Computed values

[vdW-DF2] MoZrS4 (space group P-6m2, #187), +2% biaxial strain in the (0001) plane (remark: doubtful): average DOS within approximately ±0.2 eV of the Fermi level = 0.148 states/eV per atom
[PBE] ordered Mg0.5Zn0.5O (space group P3m1, #156), -1.5% biaxial strain in the (0001) plane: unit cell dimension a = 3.250 Å, unit-cell edge length c = 5.285 Å, density = 4.179 g/cm3, mean distance to the closest neighbouring atom = 1.984 Å, minimum first-shell distance around O = 1.970 Å, longest center-to-vertex distance in the O coordination polyhedron = 2.002 Å
[LDA] 2H graphite (C), +3% biaxial strain in the (0001) plane: ΔE vs. the undeformed cell = 58.53 meV per atom, mean biaxial stress (tension positive) = 34.09 GPa
[PBE] ScInGa2O6 (space group P3m1), at 2 GPa: V/N = 11.9 Å3/atom
[PBE+D3(BJ)] W3MoSe4Te4 (space group Cm): minimum first-shell distance around Mo = 2.541 Å, longest center-to-vertex distance in the Mo coordination polyhedron = 2.702 Å
[SevenNet-0 (machine-learned potential)] Al2GaPAs2 (space group Immm), at 2 GPa: V/N = 17.7 Å3/atom
[PBE] chalcopyrite-type InCuTe2 (remark: doubtful: it includes the strain energy of another functional's geometry): formation enthalpy = -0.23 eV/atom [observed: formation enthalpy = -107.1 kJ/mol]
[PBE] fcc Ni: incompressibility = 197 GPa [observed: bulk modulus = 187.6 GPa (0 K)]
[r²SCAN+D3(BJ)] ordered HgCl0.5I0.5 (space group I4mm, #107), +3% uniaxial strain along [110]: lowest optical phonon frequency at Γ (imaginary shown as negative) = 31.01 cm-1
[r2SCAN] ZnCdSi2O6 (space group R3, #146), +3% biaxial strain in the (0001) plane: ΔE vs. the undeformed cell = 25.96 meV per atom, mean biaxial stress (tension positive) = 13.91 GPa
[LDA] ZnIr4Zr (space group F-43m, #216), at 4.5 GPa: V/N = 15.6 Å3/atom
[PBEsol] Ni2CoMn (space group Pmmm, #47): average DOS within approximately ±0.4 eV of the Fermi level = 1.275 states/eV per atom, highest spin moment of any atom = 2.854 μ_B